First-principles data

* C2H3HgClN in P21/m: HSE06+D3(BJ) electronic density of states near the Fermi level (within about 0.4 eV) 0.074 states/eV per atom
* CdAs₂PbO₆ in R3, No. 146: DFT-r2SCAN (remark: without LO-TO splitting) maximum zone-center phonon frequency (no LO-TO splitting) 769 cm⁻¹
* CoNiB₂ in Amm2, No. 38, under an applied pressure of 8 GPa: HSE12s mean atomic volume 7.4 Å³ per atom
* rock-salt potassium bromide: DFT-PBEsol mean atomic volume 35.2 Å³ per atom; vs experimental value: volume = 35.69 Å³/atom (diffraction)
* NaGeNO in Pmmn, No. 59: DFT-PBEsol bulk modulus B 121 GPa
* Zn₄SSe₃ in P4̄m2, No. 115: PET-OMAD-S (machine-learned potential) stiffness matrix element C44 40.77 GPa, isotropic Poisson ratio (VRH) 0.302, longitudinal acoustic velocity (polycrystalline average) 4.526 km/s, transverse sound velocity vt of the polycrystalline aggregate 2.409 km/s, Debye temperature (elastic) 288.0 K
* Ag₂InAlS₂Se₂ in C2, No. 5: OFR2 mean atomic volume 24.0 Å³ per atom
* TiReSn₂S₈ in C2/m, No. 12, lattice fixed to that of ZrReSn₂S₈: PET-MAD-S 1.6 (machine-learned potential) lowest zone-center optical phonon frequency (negative if imaginary) -160.0 cm⁻¹
* RuGe₂ in I4/mcm, No. 140: DFT (LDA) (remark: doubtful: it includes the strain energy of another functional's geometry) heat of formation -0.18 eV atom⁻¹
* Ti₃Si₂ in P4/mbm, No. 127: PET-OMat-S (machine-learned potential) heat of formation -0.77 eV atom⁻¹
* silver aluminum oxide in P6₃/mmc, No. 194, +2% equibiaxial strain in (0001): OFR2 calculated band gap 1.63 eV; vs experimental value: AgAlO2 (Pna21): optical gap = 2.95 eV (at an unstated temperature, on a powder)
* HgSnBiP in I2₁2₁2₁, No. 24: DFT-PBEsol bulk modulus B 42 GPa